{"formula": "Cu", "case": "(110) film, about 10 Å thick", "xc": "DFT-LDA", "work function [eV]": 4.49}
{"formula": "marcasite-type ruthenium diantimonide(0 1 0) slab", "sg": "Pnnm, No. 58", "case": "16.7 Å film", "xc": "r2SCAN meta-GGA", "work function [eV]": 4.77}
{"formula": "NbRu2Al", "sg": "P4/mmm", "case": "(110) surface, 6.6 Å film", "xc": "GGA-PBE", "work function [eV]": 4.63}
{"formula": "marcasite FeTe2", "sg": "Pnnm", "case": "(010) surface, 12.3 Å film", "xc": "GGA-PBE", "remark": "doubtful", "work function [eV]": 4.72}
{"formula": "ScInN2", "case": "(010) film, about 8 Å thick ({110} on the underlying cubic axes), with Al for the outermost Sc", "xc": "GGA-PBE", "remark": "doubtful", "work function [eV]": 4.96}
{"formula": "C40 tantalum disilicide(0001) slab", "case": "13.1 Å film", "xc": "GGA-PBEsol", "work function [eV]": 4.27, "observed": "TaSi2 (P6222): work function = 4.71 eV (298 K)"}
{"formula": "trigonal tellurium(0001) slab", "case": "21.8 Å film", "xc": "PBEsol+SOC", "work function [eV]": 4.78, "observed": "Te (hexagonal, P3121): work function = 4.95 eV"}
{"formula": "HfIrSi2(1 0 0) slab", "sg": "Pmn21, No. 31", "case": "8.1 Å film", "xc": "GGA-PBE", "work function [eV]": 4.49}
{"formula": "Co2NiCu", "sg": "I4/mmm", "case": "(100) surface, 5.1 Å film", "xc": "GGA-PBEsol", "work function [eV]": 4.84}
{"formula": "beta-iron monoboride(0 0 1) slab", "sg": "Pnma, No. 62", "case": "9.9 Å film", "xc": "PW91", "work function [eV]": 4.63, "observed": "FeB (Pnma): work function = 3.6 eV"}
{"formula": "FeB-type titanium monosilicide(0 0 1) slab", "sg": "Pnma, No. 62", "case": "12.4 Å film", "xc": "r2SCAN meta-GGA", "work function [eV]": 4.11}
{"formula": "WMo3Se2Te6", "case": "sheet", "xc": "vdW-DF-C09", "remark": "doubtful", "work function [eV]": 4.99}
{"formula": "Sc3InN4(0 1 0) slab", "sg": "C2/m, No. 12", "case": "4.9 Å film", "xc": "GGA-PBE", "work function [eV]": 3.93}
{"formula": "Sb4AsTe4Br", "case": "V_{Te} (q = 0) defect (site 2 of 4) in a sheet, 20-atom cell", "xc": "GGA-PBE", "remark": "doubtful", "work function [eV]": 4.89}
{"formula": "hcp Mg", "sg": "P63/mmc", "case": "(10-10) surface, 11.0 Å film", "xc": "PBE+D3(BJ)", "work function [eV]": 3.70, "observed": "Mg (P63/mmc): work function = 3.66 eV"}
{"formula": "Ru", "sg": "Fm-3m", "case": "(111) surface, 6.5 Å film", "xc": "r2SCAN+rVV10", "work function [eV]": 5.17, "observed": "Ru (hexagonal close packed, P63/mmc): work function = 4.71 eV"}
{"formula": "B1 zinc(II) oxide(1 1 0) slab", "case": "10.7 Å film", "xc": "GGA-PBE", "work function [eV]": 5.12, "observed": "ZnO (wurtzite, P63mc): work function = 4.5 eV (nominal, varies with doping and surface)"}
{"formula": "TaC (tantalum monocarbide)", "case": "(11-20) film, about 8 Å thick, with W for the outermost Ta", "xc": "PW91", "work function [eV]": 4.63}
{"formula": "TiAl (titanium monoaluminide)", "sg": "P-3m1, No. 164", "case": "(10-10) face, 10.2 Å film", "xc": "r2SCAN meta-GGA", "work function [eV]": 4.07}
{"formula": "Co", "sg": "Fm-3m", "case": "(001) surface, 5.2 Å film", "xc": "revPBE", "work function [eV]": 4.26, "observed": "Co (fcc, Fm-3m): work function = 5 eV"}
{"formula": "PtCu2Al2", "case": "(001) film, about 13 Å thick ({110} on the underlying tetragonal axes), with Ag for the outermost Cu", "xc": "PBE+rVV10L", "work function [eV]": 3.79}
{"formula": "TaSTe", "sg": "R3m, No. 160", "case": "sheet, 4 layers", "xc": "r2SCAN+rVV10", "remark": "doubtful", "work function [eV]": 5.00}
{"formula": "LaAu2Sn", "sg": "Fm-3m", "case": "(110) surface, 10.3 Å film", "xc": "GGA-PBE", "work function [eV]": 3.63}
{"formula": "rock salt hafnium monocarbide(0 0 1) slab", "sg": "Fm-3m, No. 225", "case": "7.0 Å film", "xc": "GGA-PBE", "work function [eV]": 3.87, "observed": "HfC (Fm-3m): work function = 3.3 eV (approximate value)"}